{"compound": "Na9Ir8O24", "space_group": "R-3", "method": "r²SCAN", "volumetric mass density [g/cm3]": 6.95, "formation energy with respect to competing phases [meV/atom]": 28, "crystal binding energy relative to isolated atoms [eV atom⁻¹]": 4.49, "DOS(E_F) [per eV per atom]": 0.28}
{"compound": "Ba4WO7", "space_group": "P21", "system": "(001) surface", "method": "r²SCAN", "E_ad (intact H2, r2SCAN) [eV]": -0.17}
{"compound": "Zn7BeTeSe7", "space_group": "P3m1", "method": "the study of doping limits (r²SCAN, against HSE06's band edges)", "p-type doping limit above the VBM [eV]": -1.01, "n-type Fermi-level pinning position below the conduction band edge [eV]": 0.37}
{"compound": "ScHfFe4", "space_group": "F-43m", "method": "r²SCAN", "magnetic moment per atom [μ_B/atom]": 1.2}
{"compound": "Mo5Ge3", "space_group": "I4/mcm", "system": "(112) slab", "method": "r²SCAN", "γ_surf [J/m²]": 1.8}
{"compound": "SiC", "space_group": "Pbca", "method": "r²SCAN", "volumetric mass density [g/cm3]": 3.16, "formation energy with respect to competing phases [meV/atom]": 57, "crystal binding energy relative to isolated atoms [eV atom⁻¹]": 6.38, "experiment": "SiC (phase not stated): density 3.217 g/cm³ (298 K); SiC (zincblende, F-43m): cohesive energy 6.15 eV per atom"}
{"compound": "LiTlBa2Mg4W2O8(PO4)4", "space_group": "C2", "system": "(001) slab, against: water", "method": "band alignment (HSE06, as a correction to r²SCAN+rVV10)", "energy difference E_C − E(H⁺/H₂) at pH 7 (HSE06, vacuum scale) [eV]": -2.48, "OER driving force of photogenerated holes at pH 7 from HSE06 [eV]": 5.30, "lower of the HSE06 driving forces for hydrogen and oxygen evolution at pH 7 [eV]": -2.48}
{"compound": "SrB2O3F2", "space_group": "P31m", "method": "HSE", "calculated bandgap [eV]": 9.2}
{"compound": "wadeite-type K2Si4O9", "method": "r²SCAN", "average volume per atom [Å^3/atom]": 12, "experiment": "volume 12.00 Å³/atom (diffraction)"}
{"compound": "Be4ON2", "space_group": "Fd-3m", "method": "r²SCAN+rVV10", "magnetic moment per atom [μ_B/atom]": 0.0}
{"compound": "Ca2AgTaO6", "space_group": "P21/m", "method": "r²SCAN", "volumetric mass density [g/cm3]": 5.99, "formation energy with respect to competing phases [meV/atom]": 62, "crystal binding energy relative to isolated atoms [eV atom⁻¹]": 5.68}
{"compound": "Zr3GaC2Bi", "space_group": "P3m1", "method": "r²SCAN", "average volume per atom [Å^3/atom]": 18}
{"compound": "ZnGa2SiP4", "space_group": "I-42m", "method": "r²SCAN", "ΔH_f [eV atom⁻¹]": -0.5}
{"compound": "Ga8BiAs7", "space_group": "F-43m", "method": "HSE", "calculated band gap with SOC [eV]": 0.33}
{"compound": "CsLa2PS2", "space_group": "P6_3/mmc", "method": "r²SCAN+rVV10", "incompressibility [GPa]": 50}
{"compound": "LaYRu4Si4", "space_group": "P4/mmm", "method": "r²SCAN", "mean formation energy of a set of vacancies [eV]": 2.98}